First-principles data

When Ga2AlN3 (I-4m2) (-1.6% uniaxial deformation along [110]) is calculated with HSE06, the theoretical smallest direct gap is 3.732 eV. Experiment gives Ga2AlN3 (alloy, P63mc) a band gap of 4.09 eV (film, photoluminescence peak).

When rock-salt HfN (Fm-3m) (-0.8% uniaxial strain along [111]) is calculated with HSE06, the density of states within about 0.2 eV of the Fermi level is 0.265 states/eV per atom, the mean Fermi velocity is 12.33 10⁵ m/s, the energy relative to the unstrained cell is 0.628 meV/atom and the uniaxial stress, positive in tension is -2.441 GPa.

We ran PBEsol on SrBiBO4 (C2/m) and found that its lowest optical phonon at the zone centre (negative if imaginary) is 43.81 cm⁻¹, its mean electronic relative permittivity is 4.477 and its long-wavelength refractive index (mean over directions) is 2.116.

We ran r²SCAN on MgTi2Zn (P4mm) (with the lattice vectors of MgSc2Zn) and found that its mean distance to the nearest neighbour is 2.913 Å and its mean distance from the Ti site to its first shell of neighbours is 3.117 Å.

We ran r²SCAN on La2CoSn (R3m) (+1.6% biaxial strain in the (11-20) plane, other dimensions held) and found that its density of states within about 0.2 eV of the Fermi level is 0.918 states/eV per atom, its mean Fermi velocity is 2.225 10⁵ m/s, its energy relative to the unstrained cell is 3.122 meV/atom and its mean in-plane stress, positive in tension is 1.094 GPa.

We ran PBEsol on HgGa4Sb4Te (R3m) (+2% uniaxial strain along [11-20]) and found that its energy relative to the unstrained cell is 2.401 meV/atom and its uniaxial stress, positive in tension is 1.296 GPa.

When TaSiTe (P4/nmm) is calculated with r²SCAN+D3(BJ), the volume is 20.8 Å³/atom.

When Pd9InSb2 (P-3m1) is calculated with PBEsol, the volume is 15.7 Å³/atom.